DFT results

Formula; Space group; Case; Method; Remark; Result; experiment
BN; P-6m2, hexagonal; -; r²SCAN+rVV10; -; "calculated largest energy gap near the Fermi level 4.886 eV; calculated E_LUMO − E_HOMO 4.886 eV"; optical gap = 6.04 eV (deep-UV cryogenic micro-photoluminescence of the exciton)
GaAlInSc₃N₆; Cm, monoclinic; -; LDA; doubtful: it includes the strain energy of another functional's geometry; formation enthalpy -1.40 eV per atom; -
ordered W₀.₂₅Mo₀.₇₅S₂; Pmm2, orthorhombic; neutral Va(Mo) (site 3 of 3), 24-atom cell, from the pure elements; PBE+D3(BJ); -; E_form 6.75 eV; -
Au5Sn; R32; -; r2SCAN; -; "lattice parameter along the a axis 5.132 Å; unit-cell parameter c 14.53 Å"; a = 5.092, c = 14.333 Å (diffraction)
WNbTe₄; -; nanosheet; r2SCAN; doubtful: it includes the strain energy of another functional's geometry; formation enthalpy -0.27 eV per atom; -
(11-20)-oriented ZrCaO₃ surface; P3m1, trigonal; 3.5 Å film; LDA; -; calculated direct gap Eg,dir 3.774 eV; -
Cu₂LaGe₂; I4/mmm, tetragonal; -; LDA; -; density of states within about 0.4 eV of the Fermi energy 0.254 states/eV per atom; -
(11-20)-oriented AlInNSb surface; R3m, rhombohedral; 5.9 Å film; PBE+D3(BJ); doubtful; density of states within about 0.2 eV of the Fermi energy 0.159 states/eV per atom; -
WZrSi2; -; (010) film, about 10 Å thick (on the ordered crystal's own axes), with Ta for the outermost Zr; PBE+SOC; -; workfunction 4.09 eV; -
(11-20)-oriented ordered Sc₀.₅In₀.₅N surface; P3m1, trigonal; 7.1 Å film; PBEsol; -; ionisation energy 4.65 eV; -
ordered In₀.₆Ga₀.₄P₀.₈As₀.₂; R3m, rhombohedral; Si(P) (site 4 of 4), 8.33% Si; PBEsol; -; "lattice parameter along the a axis 4.074 Å; unit-cell parameter c 49.75 Å; ⟨dNN⟩ (dopant site, 4-fold coordination) 2.471 Å; volume change per atom 0.291 %"; -
Hg2PBr; R3m; (11-20) surface, 6.5 Å film; LDA; -; calculated direct gap Eg,dir 1.633 eV; -